Simulation summary

At the PBEsol level, BeHg4S3Te2 [R3m] shows a formation energy of -0.18 eV/atom.
In the lab, TaInO4 (P2/c) shows a volume of 11.98 Å³/atom (diffraction). According to vdW-DF2, TaInO4 [F-43m, #216] has a volume of 31.5 Å³/atom.
According to PBEsol, GaAlIn2P3As [Cm, #8] (-1% biaxial strain parallel to (010)) has a lowest optical phonon at the zone centre (negative if imaginary) of 59.21 cm⁻¹.
According to HSE06, LuLaP2 [P4/mmm, #123] has a lowest optical phonon at the zone centre (negative if imaginary) of 84.88 cm⁻¹.
At the PBEsol level, La6As2SbBi3 [C2/m, #12] (1.5 GPa) shows a density of states within about 0.4 eV of the Fermi level of 0.242 states/eV per atom.
According to PBEsol+DMFT, Co2FeLa [R-3m, #166] has a largest lasting moment of a d shell in the paramagnet of 1.932 μB and a largest instantaneous moment of a d shell of 2.425 μB.
At the r2SCAN level, Zn2MgO3 [I-4m2, #119] shows a volume of 11.8 Å³/atom.
At the PBEsol level, BaSbAsO6 [P312, #149] (16 GPa) shows a volume of 13.0 Å³/atom.
According to PBEsol, PbKSeI [R3m, #160] has a volume of 34.7 Å³/atom.
According to r2SCAN, Ba2Cu2Cd2S5 [C2/m] (+2% uniaxial strain along [001], other dimensions held) has a mean distance to the nearest neighbour of 2.533 Å, a shortest distance from Cu to its first shell of neighbours of 2.288 Å and a longest distance from Cu to its first shell of neighbours of 2.306 Å.
In experiments on unstrained NbO (Pm-3m), the band gap is 0 eV (a metal, no gap). According to HSE12s, NbO [Pm-3m] (-1% uniaxial strain along [111]) has a calculated band gap of 0.00 eV.
According to PBEsol, Ti6O [P-31m, #162] (ε_[11-20] = -2%, uniaxial) (remark: without LO-TO splitting) has a highest zone-center phonon frequency of 536 cm-1.
Measurements on SrGeO3 (C2/c) at ambient pressure find a volume of 15.91 Å³/atom (293 K, diffraction). According to PBEsol, cubic SrGeO3 (10 GPa) has a volume of 10.5 Å³/atom.
According to HSE06, GaAl2AsP2 [I-4m2, #119] has a calculated band gap of 2.20 eV.
According to PBEsol, OsScNaH6 [F-43m, #216] has a mean electron effective mass of 0.84 m_e.
According to PBEsol, SrSiAs2 [I-42d, #122] has a volume of 24.7 Å³/atom.